DFT results

Experimentally, Ta0.8Zr0.2C (alloy, Fm-3m) has a Young's modulus of 520 GPa (nanoindentation). Experimentally, ZrTa4C5 (Fm-3m) has a shear modulus of 178 GPa (298 K, about 91% dense) and a Poisson's ratio of 0.212 (298 K, about 89% dense).
Task: estimate the PET-OMat-S (machine-learned potential) result for ZrTa4C5 [C2/m].
Answer: G_VRH 185.1 GPa, Young's modulus (Voigt–Reuss–Hill average) 458.3 GPa, Hill-averaged Poisson ratio 0.238, aggregate compressional wave velocity V_P 6.537 km/s, v_t (polycrystal) 3.833 km/s and elastic Debye temperature θ_D 560.0 K

Q: What does PBEsol give for TiRuIrAl [P4mm] (+3% uniaxial strain along [001])?
A: The uniaxial tensile stress (negative in compression) is 10.03 GPa.

Q: What does SCAN give for La2YScO6 [P3m1]?
A: The conduction-band effective mass is 1.30 m₀.

As measured, Mo2Se3Te (alloy, P63/mmc) has an optical gap of 1.42 eV (1 layer, photoluminescence peak).
Q: What does PBE+D3(BJ) give for Mo2Se3Te [Imm2] (+1.5% (010) biaxial strain)?
A: The calculated band-gap energy is 0.64 eV.

Q: What does PET-MAD-S 1.6+D3(BJ) (machine-learned potential) give for AlBN2 [P-6m2] (under an applied pressure of 3 GPa) (remark: without LO-TO splitting)?
A: The top zone-centre optical mode is 1270 1/cm.

Q: What does r²SCANh give for YGa2AlN4 [P2/m] (at the lattice parameters of YSc2AlN4)?
A: The calculated band-gap energy is 2.09 eV.

Task: estimate the PBE result for InGaN2 [P3m1] (-1.5% uniaxial strain along [1-100]) (remark: without LO-TO splitting).
Answer: top zone-centre optical mode 624 1/cm

Q: What does MACE-MPA-0 (machine-learned potential) give for PdAuSn8 [C222] (+0.75% (001) biaxial strain)?
A: The E_strain is 0.685 meV/atom and the ⟨σ_∥⟩ (tension positive) is 0.571 GPa.